First-principles data

Formula  Symmetry  Case  Method  Remark  Result  observed
SrY2Se4  Pnma  -  r2SCAN  -  a-axis lattice thermal conductivity at 300 K (r2SCAN, phonon BTE) 1.11 W m-1 K-1; phonon thermal conductivity along b at 300 K from r²SCAN Boltzmann transport calculations 2.91 W m-1 K-1; lattice thermal conductivity along the c axis at 300 K (BTE, r2SCAN) 1.53 W m-1 K-1; phonon MFP at 50% of cumulative κL at 300 K from the Boltzmann transport equation with r2SCAN 14.2 nm; isotropic average of the lattice thermal conductivity tensor at 300 K without isotopic disorder (phonon Boltzmann equation, r2SCAN meta-GGA) 1.88 W m-1 K-1; Γ_4ph/Γ_total of heat-carrying phonons at 300 K (r2SCAN, BTE) 15.0 %  -
SnIn3  C2/m, no. 12  -  r2SCAN  -  E_form 0.06 eV per atom  -
Sn2Fe5B  I4/mcm, no. 140  -  r2SCAN  -  density 7.97 g cm⁻³; formation energy ΔEcp relative to the most competing phases 276 meV per atom; cohesive energy of the solid 4.32 eV per atom; Fermi-level density of states 0.51 per eV per atom  -
wurtzite-stannite Cu2HgGeS4  Pmn21  -  r2SCAN  -  shear elastic modulus 29 GPa; E 78 GPa  -
Cr2F5  C2/c, no. 15  -  r2SCAN+U  -  shear elastic modulus 33 GPa; E 81 GPa  -
Sc2SeS2  Immm  -  G₀W₀@r2SCAN (with r2SCAN's spin-orbit coupling added)  -  calculated direct bandgap Eg,dir (G0W0 with SOC) 3.03 eV; calculated difference between the direct and fundamental band gaps (G0W0+SOC) 0.49 eV  -
BeHg2Te3  Cmc21, no. 36  -  a fit to the RPA's screening (on r2SCAN's bands)  -  inverse screening length 1.15 Å⁻¹  -
NiAs-type TiSb  -  -  revTPSS  -  cell volume per atom 21.8 Å3/atom  volume = 22.91 Å³/atom (diffraction)
AlGeO3  P-31m, no. 162  -  HSE06  -  calculated minimum direct energy gap 4.99 eV; calculated energy gap including spin-orbit interaction 4.99 eV  -
ordered Mg0.5Hg0.5Se0.5S0.5  P3m1, no. 156  temperature: 900, carriers: holes, doping: 19  strained cells' stresses (r2SCAN+rVV10)  -  longitudinal modulus used as AMSET input 76 GPa  -
MgP2  C2/m, no. 12  -  r2SCAN+rVV10  -  second-largest principal plasma energy ħω_p as a fraction of the largest 0.56; solar absorptivity of a planar surface 58 %; visible light transmittance of a film 200 nm thick 2 %; −ε′/ε″ (555 nm) 0.00; optical reflectance for 555 nm light 30 %; absolute reflectance anisotropy between polarizations at 555 nm 13 points  -
La2SnAs  Cmcm  -  derived from Eliashberg theory (on r2SCAN's linear response, with PBEsol's spin-orbit correction)  -  depairing current density Jd of the defect-free crystal 2.03 MA/cm²  -
BiLaSr  I4/mmm, no. 139  -  r2SCAN  -  second-largest principal plasma energy ħω_p as a fraction of the largest 1; solar absorptivity of a planar surface 59 %; visible light transmittance of a film 10 nm thick 39 %; −ε′/ε″ (633 nm) 0.00; optical reflectance for 633 nm light 33 %; absolute reflectance anisotropy between polarizations at 633 nm 10 points  -
IrAl6O12  R-3, no. 148  -  r2SCAN  without scattering by spins  a-axis lattice thermal conductivity at 300 K (r2SCAN, phonon BTE) 8.90 W m-1 K-1; phonon thermal conductivity along b at 300 K from r²SCAN Boltzmann transport calculations 8.90 W m-1 K-1; lattice thermal conductivity along the c axis at 300 K (BTE, r2SCAN) 9.89 W m-1 K-1; isotropic average of the lattice thermal conductivity tensor at 300 K without isotopic disorder (phonon Boltzmann equation, r2SCAN meta-GGA) 9.24 W m-1 K-1; LTC in the direction of easiest heat flow at 300 K from the phonon Boltzmann equation at the r2SCAN level 9.89 W m-1 K-1  -
Cd3Sc9O2  P-3m1, no. 164  (0001) facet  r2SCAN  -  surface energy per unit area 1.27 J/m²  -
InScS3  I41/amd, no. 141  temperature: 600, bands: hse06, carriers: electrons, doping: 19  perturbation theory (r2SCAN)  -  clamped-ion permittivity ε∞ used for AMSET transport calculations 6.3  -
ordered Ba0.5Ca1.5LaSbO6  P1, no. 1  -  r2SCANh  without LO-TO splitting  highest optical phonon frequency at Γ 702 1/cm  -
Tb  P63/mmc  -  optB86b-vdW  -  E_form -0.01 eV per atom  -
LiGe2Te3  C2/m, no. 12  -  HSE06  -  calculated bandgap 0.84 eV  -
AuZnF5  P-1, no. 2  -  HSE06  -  calculated minimum direct energy gap 4.15 eV  -
Cu2CaO2  I41/amd, no. 141  -  the Bethe-Salpeter equation for an X-ray absorption spectrum (on r2SCAN's bands)  -  BSE absorption cross-section at the first O K-edge peak 2.43 Mb  -
AgMg2GaS4  I-42m  bands: hse06, direction: fastest, kelvin: 300, field: 100, length: 50, mass: 0.26  ensemble Monte Carlo (on r2SCAN's valleys corrected by HSE06, with an input set by hand)  with an input chosen by hand  peak electron drift velocity 1.63 10⁷ cm/s; field E at which electron vd reaches 90% of v_max 96 kV/cm; electron peak-velocity field 130 kV/cm; percentage fall in electron velocity from its maximum on doubling the field 32 %; v_drift (electrons, F = 100 kV/cm) 1.50 10⁷ cm/s; ensemble-averaged electron energy at a field strength of 100 kV/cm 0.150 eV  -
Ag2SiS3  Cc  -  r2SCAN  -  density 4.44 g cm⁻³; formation energy ΔEcp relative to the most competing phases 14 meV per atom; cohesive energy of the solid 3.67 eV per atom  Ag2SiS3 (monoclinic, P21/c): density = 4.3988 g/cm³ (calculated from X-ray cell)
Sr3InRhO6  R-3c  -  r2SCAN+rVV10  -  density 6.33 g cm⁻³; formation energy ΔEcp relative to the most competing phases -57 meV per atom; cohesive energy of the solid 5.30 eV per atom  -
barite-type RbBF4  -  -  HSE06  -  E_form -3.18 eV per atom  formation enthalpy = -1880 kJ/mol (298.15 K, National Bureau of Standards critical evaluation of thermochemical measurements)
InNaS2  R-3m, no. 166  -  r2SCAN+rVV10  -  largest principal effective mass of holes 5.20 m_0; VB1–VB2 splitting at the VBM 0.62 eV; minimum splitting between the top two valence bands near the VBM 0.00 eV; energy separation between the VBM and the opposite-spin valence band edge 0.00 eV  -
SrTa4O11  P6322  -  r2SCAN+rVV10  -  cell volume per atom 13.0 Å3/atom  volume = 13.05 Å³/atom (295 K, diffraction)
MoGd2O6  C2/c, no. 15  -  r2SCAN  -  density 7.06 g cm⁻³; formation energy ΔEcp relative to the most competing phases -51 meV per atom; cohesive energy of the solid 6.56 eV per atom  -
cubic BAs  -  -  Boltzmann equation in r2SCAN  -  fraction of the phonon thermal conductivity carried by interband tunneling at 300 K (r2SCAN BTE) 0.04 %; ratio of maximum to minimum directional lattice thermal conductivity at 300 K from the Boltzmann transport equation with the r2SCAN functional 1.00; smallest eigenvalue of the κL tensor at 300 K (r2SCAN-BTE) 1408.43 W m-1 K-1; mode-averaged phonon linewidth normalized by frequency at 300 K with the r2SCAN meta-GGA 0.0 %; orientationally averaged κ_lat at 300 K from r2SCAN 1408.43 W m-1 K-1  thermal conductivity = 1300 W/(m K) (cubic)
Co7Zr4Si6  Im-3m, no. 229  -  r2SCAN  -  E_form -0.71 eV per atom  -
thortveitite-type In2Ge2O7  C2/m  -  HSE06  -  calculated bandgap 3.89 eV  band gap = 4.43 eV
Cr2Si  I4/mcm, no. 140  nonmagnetic calculation  r2SCAN  -  cell volume per atom 11.8 Å3/atom  -